DFT results

SnInAg$_{10}$ in C2/m, #12 was studied in PET-OMat-S (machine-learned potential) (remark: without LO-TO splitting), where its maximum zone-center phonon frequency (no LO-TO splitting) equals 151 cm⁻¹. Within SCAN, GaRb$_4$I$_5$ in I4, #79 (remark: doubtful: it includes the strain energy of another functional's geometry) is found to have an E$_f$ of -1.5 eV/atom. NiW in Cmcm, #63 was studied in PBEsol+DMFT, where its calculated VBM–CBM gap equals 0.0 eV. Within PBEsol, ScLa$_4$ in R-3m, #166 (1.5 GPa) is found to have a V/N of 30 Å³/atom. Within r2SCAN+D3(BJ), delta-AuSn in P63/mmc (+2.4% biaxial strain in the (0001) plane, other dimensions held) is found to have a D(E) averaged from about 0.2 eV below to about 0.2 eV above E$_F$ of 0.322 states/eV per atom, a mean Fermi velocity ⟨v$_F$⟩ of 11.96 10⁵ m/s and a mean in-plane stress σ$_∥$ (positive = tensile) of 4.373 GPa. Within rVV10, SBr in Aea2, #41 (2 GPa) (remark: doubtful: it relaxed to a cell whose proportions differ from the given one's by over 8%) is found to have a min. optical phonon freq. at Γ (imag. as negative) of 38.57 cm⁻¹. MgScNS in P4/mmm was studied in r2SCAN+D3(BJ)-ATM, where its highest zone-center phonon frequency of the computed cell equals 512.4 cm⁻¹. Y$_4$MgSe$_7$ in Cm, #8 (uniaxial [010] strain of +1%) was studied in r2SCAN, where its V/N equals 25 Å³/atom. Ag$_4$PdSr in P-6m2, #187 (-1% biaxial strain parallel to (10-10)) was studied in PBEsol (remark: without LO-TO splitting), where its maximum zone-center phonon frequency (no LO-TO splitting) equals 219 cm⁻¹. tetragonal YC$_2$ (-2% biaxial strain parallel to (001)) was studied in r2SCAN, where its min. optical phonon freq. at Γ (imag. as negative) equals 363.1 cm⁻¹. Within LDA, MgHgSi2As3P in P1 is found to have a V/N of 23 Å³/atom. Within LDA, Sc$_4$PS$_3$ in Pm-3m, #221 is found to have a V/N of 17 Å³/atom. Within rVV10, BeS in P-3m1, #164 (-3% biaxial (0001) strain at constant perpendicular cell length) is found to have a strain energy of 21.38 meV/atom and a mean in-plane stress σ$_∥$ (positive = tensile) of -7.282 GPa. Within WC, RbAsCl$_3$F in P1, #1 (-4.5% biaxial strain parallel to (001)) is found to have a calculated VBM–CBM gap of 3.6 eV. Within HISS, CrTaSiC$_3$ in P3m1, #156 (lattice fixed to that of TaMoSiC$_3$) is found to have a calculated VBM–CBM gap of 0.0 eV. Measurements on unstrained MnAgO2 (C2/m) find a band gap of 1.43 eV (powder, indirect optical transition). MnAgO$_2$ in P2/c, #13 (lattice fixed to that of NaMnO$_2$) was studied in HSE06, where its calculated VBM–CBM gap equals 2.5 eV. Within r2SCAN, SnNi$_3$ in I4/mmm, #139 (-3% biaxial strain parallel to (110)) is found to have a min. optical phonon freq. at Γ (imag. as negative) of 167.2 cm⁻¹. AgSrI$_5$Br in P1, #1 was studied in PET-OMAD-S (machine-learned potential), where its E$_f$ equals -0.8 eV/atom. HfZrSe4 in C2/m was studied in r2SCAN+rVV10, where its V/N equals 25 Å³/atom. Within HSE06, B2 InPd (uniaxial [111] strain of +0.75%) is found to have a V/N of 18 Å³/atom. Within PET-MAD-S 1.6+D3(BJ) (machine-learned potential), ZnMg$_3$Cd$_2$S$_2$Se$_4$ in P1, #1 is found to have an E$_f$ of -1.2 eV/atom. Sn$_2$AgTe$_3$ in Immm, #71 (uniaxial [010] strain of +2%) was studied in HSE06, where its D(E) averaged from about 0.2 eV below to about 0.2 eV above E$_F$ equals 0.349 states/eV per atom, its strain energy equals 2.794 meV/atom and its longitudinal stress in uniaxial tension (+) or compression (−) equals 1.578 GPa. Al$_3$Cu$_2$PdZrSc$_2$ in Amm2, #38 was studied in PET-OMat-S (machine-learned potential), where its min. optical phonon freq. at Γ (imag. as negative) equals 116.9 cm⁻¹. Within PBEsol on HSE06 bands+SOC, rhombohedral K4ZnP2 in R-3m is found to have an isotropic average of the electron mobility at room temperature of 92.95 cm²/(V s), a basal-plane component of the electron mobility tensor at room temperature of 90.11 cm²/(V s) and a μ$_e$ along c at room temperature of 98.61 cm²/(V s). HfGe in Cmcm, #63 was studied in HSE06 (remark: doubtful: it includes the strain energy of another functional's geometry), where its E$_f$ equals -0.7 eV/atom. GaRhEu in P4/nmm, #129 was studied in HSE06, where its E$_f$ equals -0.8 eV/atom. Na2HgGeTeSSe2 in P1 was studied in HISS, where its calculated lowest direct band-gap energy E$_{dir}$ equals 1.841 eV and its harmonic mean of the directional hole effective masses equals 0.799 m0. InCuY$_2$ in Fm-3m, #225 was studied in LAK, where its calculated VBM–CBM gap equals 0.0 eV. Within r2SCAN, ordered Hf$_{0.5}$Ti$_{0.5}$NbN in Pm, #6 is found to have an electron-phonon coupling constant λ of 0.328 and an electronic MFP λ$_e$ (T = 300 K) of 5.634 nm. NbCrCo in Imma was studied in PBEsol, where its min. optical phonon freq. at Γ (imag. as negative) equals 119.6 cm⁻¹. GaIr$_2$Sc in Fm-3m, #225 (+1% biaxial strain parallel to (110)) was studied in SevenNet-l3i5 (machine-learned potential), where its V/N equals 16 Å³/atom. Within optB88-vdW, Ga$_2$Zn$_2$VZrHf$_2$ in C222, #21 is found to have a D(E) averaged from about 0.4 eV below to about 0.4 eV above E$_F$ of 0.704 states/eV per atom.